| Formula | Symmetry | System | experiment | Method | Remark | Formation energy [eV per atom] |
|---|---|---|---|---|---|---|
| cubic perovskite PbZrO$_{3}$ | - | initial space group: Pm-3m | - | DFT-r2SCAN | doubtful: it includes the strain energy of another functional's geometry | -2.72 |
| ZrSn3S8 | R-3m | - | - | DFT-PBE | doubtful: it includes the strain energy of another functional's geometry | -0.54 |
| NaScHfTiO6 | F-43m | - | - | DFT-PBEsol | - | -2.74 |
| Ba2TiSnO6 | Fm-3m | - | - | DFT (LDA) | - | -3.07 |
| orthorhombic W$_{3}$Ge$_{2}$Si$_{4}$ | Fmm2 | - | - | DFT (LDA) | doubtful: it includes the strain energy of another functional's geometry | -0.27 |
| trigonal GeSb$_{2}$Te$_{4}$ | - | - | formation enthalpy = -79.14 kJ/mol (layered tetradymite-like, 298 K, silver-saturated, extrapolated from 455-505 K, EMF of galvanic cells) | rVV10 | - | 0.00 |
| orthorhombic CaCuOS | Cmcm | - | - | DFT-PBE | - | -1.35 |
| orthorhombic YTaO$_{4}$ | Cmmm | - | YTaO4 (M' monoclinic, P2/c): formation enthalpy = -3.571 eV/atom (powder, 298 K, oxide melt solution calorimetry with literature oxide enthalpies) | DFT-PBE | - | -3.18 |
| tetragonal KLaNb$_{2}$O$_{6}$ | P4/mmm | - | - | DFT-PBEsol | - | -2.77 |
| tetragonal BaYCu$_{2}$O$_{5}$ | P4/mmm | - | - | DFT-PBEsol | doubtful: it includes the strain energy of another functional's geometry | -1.93 |
| tetragonal CuInTe$_{2}$ | P$\bar{4}$m2 | - | CuInTe2 (I-42d): formation enthalpy = -107.1 kJ/mol | PBE+D3(BJ) | - | -0.06 |
| monoclinic TiPdTe$_{2}$S$_{2}$ | P2/m | - | - | AM05 | doubtful: it includes the strain energy of another functional's geometry | -0.51 |